DFT results

r2SCAN predicts that cubic Mg4Rh7P6 [Im-3m, cubic] has a K_0 of 167 GPa.

r2SCAN+U gives rhombohedral MgMnO3 [R-3, rhombohedral] a reaction energy for O2 evolution of 2.64 eV per molecule and a first-stage gravimetric O2 release capacity of 4.2 %.

r2SCAN gives Ta5Mo11 [P4/mmm] a K_0 of 255 GPa.

r2SCAN gives monoclinic Zr4Co2In4Ga [P2/m, monoclinic] a largest atomic magnetic moment of 1.07 μB, a saturation magnetization of 0.00 T, an absolute spin polarisation at the Fermi level of 0.00 % and an energetic preference for ferromagnetism over the lowest-lying alternative ordering of -35 meV per magnetic atom.

r2SCAN+U gives Sc4Cr2O9 [P-3c1] a mean atomic volume of 11.0 Å³/atom.

the RPA on the volume (on r2SCAN's orbitals) gives hexagonal Y(OH)3 a volume in the random-phase approximation of 8.56 Å³/atom. In the lab, Y(OH)3 (P63/m) shows a volume of 8.59 Å³/atom (diffraction).

the RPA on formation and cohesion (on r2SCAN's orbitals) predicts that hexagonal MgTi2B6 [P6/mmm, hexagonal] (remark: from hcp Ti) has an energy of formation from the elements within the RPA of -0.749 eV per atom.

r2SCAN+U gives rhombohedral Sr2La2CoW2O12 [R-3m, rhombohedral] a theoretical density of 7.37 g/cc and a decomposition energy (negative if stable) of 37 meV/atom.

r2SCAN+rVV10 predicts that monoclinic Rb2ZrTe3 [P21/c, monoclinic] has a ΔH_f of -1.22 eV per atom.

r2SCAN gives wurtzite-derived Mg2SbN3 [Cmc21, orthorhombic] a K_0 of 125 GPa.

r2SCAN predicts that hexagonal Al5C3N [P63mc, hexagonal] has a modulus of rigidity (G) of 124 GPa and a modulus of elasticity in tension of 300 GPa.

r2SCAN predicts that orthorhombic Sr3MnTiO7 [Cmcm, orthorhombic] has a theoretical density of 5.32 g/cc, a decomposition energy (negative if stable) of -7 meV/atom and an atomization energy per atom of 5.83 eV per atom.